hexagonal Zr$_{4}$Ti$_{3}$ (P6$_{3}$/m) / DFT-r2SCAN / mean atomic volume: 20.8 Å³/atom
Ba2ZnSi2O7 (C2/c) / QSGW with the vertex / E$_{g}$ (QSGW with vertex corrections): 8.09 eV / E$_{g}$^dir (QSGW + vertex): 8.20 eV
ZnCN2 (I-42d) / derived from G0W0@HSE06 / E$_{g}$(G0W0) − E$_{g}$(HSE06): 1.13 eV
cubic Co$_{3}$Pt (Pm-3m), double counting: fixed, bands: r2scan, kelvin: 600 / r²SCAN+DMFT at 600 K with a fixed double counting, paramagnetic / gap in the paramagnetic DMFT spectral function: 0.0 eV
trigonal antimony triiodide / HSE06+D3 / frequency of the most intense IR-active phonon with the HSE06 hybrid functional: 86 cm^-1 / HSE06 integrated intensity of the strongest infrared band: 573 km/mol per formula unit / summed intensity of all IR-active modes per unit volume with the HSE06 hybrid functional: 6.20 km/mol per Å³ / HSE06 intensity of the strongest IR band as a share of the total IR intensity: 60 % / highest Γ-point phonon frequency without LO–TO splitting (HSE06): 173 cm^-1 [measured: highest zone-centre phonon = 177 cm⁻¹ (powder, Au mode, dispersed in Nujol, infrared absorption)]
(0001) layered LiRhO$_{2}$ surface / DFT-r2SCAN / surface formation energy: 0.92 J/m2
hexagonal MnFeGa (P6$_{3}$/mmc) / DFT-r2SCAN / largest atomic magnetic moment: 3.50 Bohr magnetons / magnetization: 1.74 T / spin polarization ratio at the Fermi energy (absolute value): 70 % / ferromagnetic stabilization energy relative to the lowest competing magnetic order: 29 meV per magnetic atom
cubic perovskite RbSrCl₃ / the RPA on the bulk modulus (on r²SCAN's orbitals) / bulk modulus in the random-phase approximation: 24 GPa
monoclinic Li$_{5}$YO$_{4}$ (P2/m) / DFT-r2SCAN / mean atomic volume: 9.7 Å³/atom
monoclinic Tm$_{5}$TaN$_{6}$ (C2/m) / DFT-r2SCAN / mean atomic volume: 12.9 Å³/atom
orthorhombic ZrNiH$_{3}$ (Cmcm) / derived from the RPA on the volume (on r²SCAN's orbitals) / density calculated in the random-phase approximation: 6.44 g/cm3
rhombohedral MnTi$_{3}$Se$_{6}$ (R-3) / r²SCAN+rVV10 / K$_{0}$: 54 GPa
CaPd5As2 (I4/mmm) / DFT-r2SCAN / E$_{form}$: -0.43 eV atom⁻¹
rock salt calcium oxide (Fm-3m) / derived from diffusion Monte Carlo on cohesion (with LDA's fixed nodes) and from the RPA on formation and cohesion (on r²SCAN's orbitals) / amount by which the random phase approximation underestimates the cohesive energy: 0.28 eV atom⁻¹
tetragonal Cu$_{3}$SbSe$_{4}$ (I-42m) / the RPA on formation and cohesion (on r²SCAN's orbitals) / cohesive energy in the random-phase approximation: 2.97 eV atom⁻¹ / E$_{f}$ (RPA): -0.22 eV atom⁻¹ [measured: formation enthalpy = -178.6 kJ/mol (powder, 298 K, EMF)]
orthorhombic pyrophosphoryl fluoride (Pcca) / HSE06+D3 / E$_{form}$: -2.45 eV atom⁻¹